Simulation summary

Ti2VCN2 [I4/mmm] by r2SCAN → electronic DOS in a window of about ±0.2 eV centered on the Fermi energy 0.400 states/eV per atom
orthorhombic Al7As4Sb3 [Imm2], neutral Al vacancy (site 1 of 4), 28 atoms/cell by HSE06 (remark: doubtful: the moment doesn't fit the electron count, so bands are partly filled on this k-mesh) → calculated largest energy gap near the Fermi level 0.941 eV, calculated electronic gap between occupied and empty levels 0.000 eV, M_tot per cell 0.750 μ_B, largest atomic spin magnetic moment 0.212 μ_B; vs expt.: Al7As4Sb3 (alloy, F-43m): band gap = 1.64 eV (film, photocurrent spectrum)
tetragonal CaRhCoP2 [I-4m2] by HSE06 → magnetization M 0.24 μ_B/atom
super-Cmcm indium antimonide, Nb dopant on an In site (site 1 of 2), substitution level 1/12 by SG4 (remark: doubtful: a missing or small moment may come from starting with too little spin, or none) → electronic DOS in a window of about ±0.4 eV centered on the Fermi energy 0.471 states/eV per atom
stannite Cu2HgGeS4 [I-42m], Re dopant on a Cu site, substitution level 1/8 by HSE06 (remark: doubtful: the moment doesn't fit the electron count, so bands are partly filled on this k-mesh) → calculated largest energy gap near the Fermi level 0.413 eV, calculated electronic gap between occupied and empty levels 0.000 eV, M_tot per cell 1 μ_B, largest atomic spin magnetic moment 0.489 μ_B; vs expt.: undoped Cu2HgGeS4 (high-temperature orthorhombic, Pmn21): band gap = 1.6 eV
beta-Nb2C [P-31m], (10-10) surface, 6.2 Å film by r2SCAN → mean nearest-neighbour (NN) spacing 2.095 Å, slab thickness between the outermost nuclei 4.604 Å, minimum distance between any two atoms 2.026 Å
Sr2ZnSbP [Ima2] by MACE-MPA-0 (machine-learned potential) → bulk modulus B0 40 GPa
CaNiIn2, (001) film, about 8 Å thick, with Cd for the outermost In by r2SCAN → work function φ 3.88 eV
tetragonal tetratantalum hafnium pentacarbide [I4/m], S dopant on a C site (next to 2 Hf and 4 Ta), substitution level 1/15 by WC → electronic DOS in a window of about ±0.4 eV centered on the Fermi energy 0.321 states/eV per atom
monoclinic ZrTi3V2C6 [C2/m], (110) surface plane, 8.7 Å thick film by r2SCAN → work function φ 3.88 eV
orthorhombic GeSiCSn [I212121], neutral Si-on-C antisite defect, 32-atom supercell, referenced to the pure elements by r2SCAN+D3(BJ)-ATM → energy of formation 0.10 eV
hexagonal Sc2AsTe [P63/mmc], (11-20) surface plane, 3.9 Å thick film by PBEsol → specific surface energy 0.92 J/m^2
triclinic Lu3In3Te2Se4 [P1] by PET-OMAD-S (machine-learned potential) → atomic volume 28.1 A^3/atom
orthorhombic SrCuZn2Ga [Imm2], (010) surface plane, 8.5 Å thick film by HSE06 → electronic DOS in a window of about ±0.2 eV centered on the Fermi energy 0.506 states/eV per atom
orthorhombic Nb3SiN [Cmcm] by HSE06 (remark: doubtful: the average over energy may be far from the value at the Fermi level itself, and can even change the other way) → electronic DOS in a window of about ±0.4 eV centered on the Fermi energy 0.338 states/eV per atom
tetragonal Hf2Pt3 [I4/mmm], (001) surface plane, 21.8 Å thick film by PBEsol → work function φ 5.19 eV
La4SOSe4 [Amm2] by vdW-DF-cx → hole effective mass (harmonic mean over directions) 0.600 m_e
cubic Ni6Zn2N [Fm-3m], (111) surface plane, 16.6 Å thick film by r2SCAN+rVV10 → work function φ 5.35 eV
trigonal Co3Pd2Ni3 [P3m1], Fe dopant on a Ni site (site 2 of 3), x_Fe = 8.33% by MGGAC → electronic DOS in a window of about ±0.4 eV centered on the Fermi energy 0.845 states/eV per atom, DOS spin polarization near EF -66.36 %, M_tot per cell 36.77 μ_B, largest atomic spin magnetic moment 3.199 μ_B
Y2CuS2Te2O14 [P-1] by HSE06 → calculated electronic gap between occupied and empty levels 4.122 eV, largest atomic spin magnetic moment 0.774 μ_B
Nb4Mo3Ru2 [P-3m1], (10-10) surface, 7.7 Å film by r2SCAN+rVV10 → work function φ 4.02 eV
MgScPt, (001) slab, slab thickness of about 8 Å, indexed in the ordered cell, Sc atoms nearest the surface replaced with Ti by BLYP → calculated band gap 0.00 eV
matlockite-type BaFI [P4/nmm], neutral F interstitial, 24-atom cell by PBEsol (remark: doubtful) → M_tot per cell 0.333 μ_B, largest atomic spin magnetic moment 0.057 μ_B
TaMoReSe6 [Cm] by r2SCAN+rVV10 → enthalpy of formation -0.73 eV atom⁻¹
orthorhombic Ti4Cu5Ag [Cmmm] by r2SCAN → density ρ 7.168 g/cm^3, mean nearest-neighbour (NN) spacing 2.608 Å, a-axis lattice constant 4.417 Å, cell parameter along the b axis 14.66 Å, lattice parameter c 4.416 Å, mean interatomic distance between copper and its 14 nearest neighbouring atoms 2.798 Å
tetragonal NaMnBi [P4/nmm], Ge dopant on a Bi site, substitution level 1/8 by r2SCAN (remark: doubtful) → M_tot per cell 0.111 μ_B, largest atomic spin magnetic moment 4.354 μ_B
tetragonal ZrAgAl [I4mm], (100) surface plane, 10.6 Å thick film by r2SCAN → mean nearest-neighbour (NN) spacing 2.754 Å, slab thickness between the outermost nuclei 9.027 Å, minimum distance between any two atoms 2.659 Å
Ag2CrGaF8 [Cmmm], (010) surface, 3.8 Å film by HSE06 → electron affinity χ 3.92 eV
monoclinic NiAuSn6 [C2/m] by optPBE-vdW → electronic DOS in a window of about ±0.4 eV centered on the Fermi energy 0.509 states/eV per atom
tetragonal PdAg4Zn5 [P4/mmm] by HSE12s → electronic DOS in a window of about ±0.2 eV centered on the Fermi energy 0.237 states/eV per atom
PdNb2S4Se2 [C2/m], Al substituting for Pd, 1 in 5 by HSE06+D3(BJ) → energy of substitution -0.39 eV
tetragonal MoRu4Al3 [P4/mmm], neutral Al vacancy (site 2 of 3), 32 atoms/cell by PBEsol+DMFT → largest lasting magnetic moment of any d shell in the paramagnetic regime 0.088 μ_B, largest equal-time local magnetic moment of any d shell 1.713 μ_B